## GeHfNiSi (Pm, monoclinic), biaxially strained by +2.4% in the (001) plane, cell otherwise fixed
SCAN results
calculated band gap: 0.00 eV

## CGe$_7$ (C2/m, monoclinic)
r2SCAN results
calculated band gap: 0.00 eV

## Cd$_2$IP (P3m1, trigonal), -0.8% (0001) biaxial strain
HSE06 results
calculated band gap: 0.70 eV

## HfSiO4 (I41md), at 15 GPa
r2SCAN results
calculated band gap: 4.03 eV
expt.: HfSiO4 (amorphous) at ambient pressure: band gap = 6.0 eV

## IrPt$_2$RuSi$_4$ (Pm, monoclinic), at a pressure of 12 GPa
PW91 results
calculated band gap: 0.00 eV

## Br$_2$HNaZn (Pmmm, orthorhombic), at a pressure of 5 GPa
HSE06@PBE results
calculated band gap: 2.57 eV

## AlAs$_2$Ga$_3$N$_2$ (P3m1, trigonal), using the Ga$_3$AlN$_2$P$_2$ cell parameters
PBE+D3(BJ) results
calculated band gap: 0.00 eV

## RbNbO3 (Pm-3m)
HSE06 results
calculated band gap: 2.58 eV

## Ba$_2$O$_8$YZn$_4$ (Cmmm, orthorhombic)
PBE results
calculated band gap: 0.00 eV

## HgMgTe$_3$Zn (P3m1, trigonal)
WC results
calculated band gap: 0.00 eV

## Cu2In2SSe3 (C2), +3% biaxial strain in the (100) plane
LDA results
calculated band gap: 0.00 eV
expt.: CuInSe1.5S0.5 (alloy, I-42d): band gap = 1.1 eV (film, 295 K, optical transmission)

## Ge$_5$Se$_2$Te$_3$ (R$\bar{3}$m, rhombohedral)
WC results
calculated band gap: 0.23 eV